DFT results

Within PET-OMat-S (machine-learned potential), YCoIn2 (Cmcm, no. 63) is found to have an arithmetic mean of the Voigt and Reuss shear moduli of 26.91 GPa, an E_Hill of 72.40 GPa, a maximum zone-centre phonon frequency ω_max of the modelled cell of 194.3 cm-1, a Hill-averaged Poisson ratio of 0.345, a longitudinal sound velocity v_l (polycrystalline) of 3.899 km/s and a v_t (polycrystal) of 1.896 km/s. Si2S3O (C2) (+3% biaxial strain in the (010) plane, other dimensions held) was studied in PET-OMAD-S (machine-learned potential), where its lowest Γ-point phonon frequency excluding acoustic modes (imaginary reported as negative) equals 83.53 cm-1. Within vdW-DF-cx, TaNbV3 (Cm, no. 8) (remark: doubtful: it includes the strain energy of another functional's geometry) is found to have an energy of mixing ΔE_mix (reference states: TaNb4 and TaV4, both in space group I4/m) of 31.79 meV per atom. Experiment gives unstrained BP (F-43m) a band gap of 2.1 eV. Within SCAN0, cubic BP (-1.6% [001] uniaxial strain) is found to have a calculated E_gap of 2.51 eV. Measurements on La2O3 (P-3m1) find a Debye temperature of 433 K. hexagonal La2O3 (P-3m1) was studied in PET-OMAD-S (machine-learned potential) (remark: doubtful: it relaxed to a cell whose proportions differ from the given one's by over 8%), where its elastic modulus C44 equals 79.30 GPa, its Hill-averaged Poisson ratio equals 0.238, its longitudinal sound velocity v_l (polycrystalline) equals 6.327 km/s, its v_t (polycrystal) equals 3.707 km/s and its Θ_D (elastic) equals 487.3 K. Within PBEsol, V4CrFe (P4/mmm, no. 123) (-1% (001) biaxial strain) (remark: without LO-TO splitting) is found to have a highest optical phonon frequency at Γ of 348 cm-1. CaPbF6 (Fm-3m, no. 225) (under 2 GPa) was studied in PBEsol (remark: without LO-TO splitting), where its highest optical phonon frequency at Γ equals 588 cm-1. In the lab, unstrained MgMoO4 (C2/m) shows a band gap of 4.97 eV (single crystal, optical absorption edge). wolframite-type MgMoO4 (P2/c) (-1.2% biaxial strain in the (001) plane) was studied in r2SCAN, where its calculated E_gap equals 2.91 eV. Within HSE06, Hf3Si2 (P4/mbm, no. 127) (-3% (110) biaxial strain) is found to have a D(E) averaged from about 0.2 eV below to about 0.2 eV above E_F of 0.513 states/eV per atom, an E_strain of 31.48 meV per atom and an average in-plane stress (tensile positive) of -9.474 GPa. HfTi4Mn (C2/m) was studied in r2SCAN, where its minimum first-shell distance around Hf equals 2.758 Å and its distance from Hf to its farthest first-shell neighbor equals 3.128 Å. Within PBEsol, AgKH2 (R3m) is found to have a lowest Γ-point phonon frequency excluding acoustic modes (imaginary reported as negative) of -553.9 cm-1, a mean clamped-ion dielectric constant of 6.661 and a mean long-wavelength refractive index of 2.581. Within PBEsol, Fe2Al3 (I4/mmm, no. 139) is found to have a unit-cell edge length a of 2.913 Å, a c-axis length of 14.24 Å, a mass density of 5.293 g/cm3, an average nearest-neighbor distance of 2.427 Å and a mean nearest-neighbour (NN) distance of iron for a coordination number of 8 of 2.458 Å. Within PBEsol, KTlSn2Br6 (R3, no. 146) is found to have a mean clamped-ion dielectric constant of 5.586 and a mean long-wavelength refractive index of 2.364. Within r2SCAN+rVV10, La4Sc4SeS (C2/m, no. 12) is found to have a V/N of 27.6 Å^3/atom. GeSb2Se2Te2 (R-3m) was studied in HSE06, where its E_form equals 0.02 eV atom⁻¹. Within HISS, Ti2FeCoAl8 (I4/mmm, no. 139) is found to have a net magnetization of 0.11 μ_B/atom. Cu2Al2SeS3 (C2, no. 5) was studied in HISS, where its bulk elastic modulus equals 80 GPa. Within HISS, BiFeB2O6 (R-3, no. 148) (cell parameters taken from YFeB2O6) is found to have a lowest Γ-point phonon frequency excluding acoustic modes (imaginary reported as negative) of 122.8 cm-1. In experiments on unstrained PbSe (rocksalt, Fm-3m), the smallest direct gap is 0.29 eV (300 K, direct). Within DD-r2SCANH+SOC, rock salt PbSe (Fm-3m, no. 225) (-1% (110) biaxial strain) (remark: doubtful: the gap is so narrow that the bands may be crossed or inverted) is found to have a calculated direct gap E_g,dir of 0.096 eV. Within HSE06, CuAl4Si (R-3m, no. 166) (remark: doubtful: the k-mesh, or the interpolation on it, may be too coarse) is found to have a D(E) averaged from about 0.2 eV below to about 0.2 eV above E_F of 0.276 states/eV per atom. CsKH2 (R3m, no. 160) was studied in MACE-MPA-0 (machine-learned potential), where its elastic modulus C44 equals 8.29 GPa, its Hill-averaged Poisson ratio equals 0.280, its longitudinal sound velocity v_l (polycrystalline) equals 3.272 km/s, its v_t (polycrystal) equals 1.809 km/s and its Θ_D (elastic) equals 200.9 K. Within HSE06, half-Heusler TiRhSb (F-43m) is found to have a calculated E_gap of 1.51 eV. MgVO2 (C2/m, no. 12) was studied in PBEsol+U, where its net magnetization equals 0.00 μ_B/atom. NiAgC4N4 (Cmcm, no. 63) was studied in rVV10, where its E_form equals 0.44 eV atom⁻¹.